Computed values

CrLi4O4 (#63) by r2SCAN → volume 9.6 Å³ per atom
OsReCl6 (P-31m) by r2SCAN → density 4.86 g/cm³, energy above competing phases 124 meV/atom, cohesive energy 3.54 eV/atom, states at Fermi level 0.31 per eV per atom
ottemannite (Sn2S3) (Pnma) by PBE → volume 25.6 Å³ per atom; vs lab value: volume 23.34 Å³/atom (diffraction)
LaBC5 (#109) by r2SCAN → formation energy -0.13 eV per atom
BaPb(BO3)2 (R-3) by PBE → volume 14.2 Å³ per atom
MgPr2O4 (#55) by r2SCAN → density 6.23 g/cm³, energy above competing phases 158 meV/atom
RuCsSe2 (#12) by r2SCAN → formation energy -0.73 eV per atom
FePO4 (iron phosphate) (#9) by PBE → magnetic moment 0.00 μB per atom
BaAc2Ge2O8 (R-3m) by r2SCAN → volume 14.8 Å³ per atom
CdBiO2Cl (#11) by r2SCAN → bulk modulus 51 GPa
NaFeF3 (sodium iron trifluoride) (#63) by r2SCAN+U → largest altermagnetic splitting 0.00 eV, mean altermagnetic splitting 0.000 eV, lead of the best altermagnetic order over the best other 0.0 meV per magnetic atom
Tl2HgSnTe4 (I-42m) by PBE → volume 34.5 Å³ per atom; vs lab value: volume 31.54 Å³/atom (175 K, diffraction)